| crystal | space group | theory | mean atomic volume [Å³ per atom] | measured |
|---|---|---|---|---|
| Ni3Sn-type lanthanum trialuminide | - | r2SCAN+rVV10 | 22.2 | - |
| ZrOSe | P4/nmm | r2SCAN | 15.0 | - |
| hexagonal yttrium oxysulfide | - | rev-vdW-DF2 | 16.3 | - |
| Nd$_2$Ti$_3$O$_9$ | C2/m | r2SCAN | 12.3 | - |
| PdAuAl | P4/mmm | r2SCAN | 15.4 | - |
| Mg$_7$Zn$_2$Te$_3$O$_{18}$ | C2/c | r2SCAN | 11.1 | - |
| Mo$_2$Si$_3$ | I4/mmm | r2SCAN+rVV10 | 13.5 | - |
| stibioclaudetite (SbAsO$_3$) | - | r2SCAN+D4 | 16.1 | volume 16.22 Å³/atom (diffraction) |
| Cs$_3$CuGe$_4$ | Pmmn | r2SCAN | 35.6 | - |
| thallium bromide | P6$_3$/mmc | r2SCAN+rVV10 | 36.0 | TlBr (Pm-3m): volume 31.52 Å³/atom (diffraction) |
| RbReO$_3$ | Pm$\bar{3}$m | PBEsol | 12.1 | - |
| ZrNbSi | I4/mmm | r2SCAN | 18.1 | - |
| YSc$_2$Zr$_2$Si$_3$ | Cmcm | r2SCAN | 20.2 | - |
| Os$_3$Ge$_7$ | Im$\bar{3}$m | r2SCAN | 16.6 | - |
| RbNi$_3$HgS$_2$ | R$\bar{3}$m | r2SCAN | 22.2 | - |
| ThIrPt$_2$ | P4/mmm | r2SCAN | 18.3 | - |
| NiTl | P6/mmm | r2SCAN+rVV10 | 17.8 | - |
| P4O7S | Cm | r2SCAN+rVV10 | 17.6 | - |
| Be$_5$B | P6$_3$/mmc | r2SCAN | 7.6 | - |
| B2O3 | P3121 | r2SCAN | 7.1 | B2O3 (P31): volume 9.05 Å³/atom (diffraction) |
| SnTa2Se4 | R-3m | r2SCAN+rVV10 | 22.6 | - |
| Na$_2$InBr$_3$ | Immm | vdW-DF-cx | 29.8 | - |
| BaThTe2 | P63/mmc | r2SCAN | 36.3 | - |
| Na$_4$HgSb$_2$ | R$\bar{3}$m | r2SCAN+rVV10 | 33.0 | - |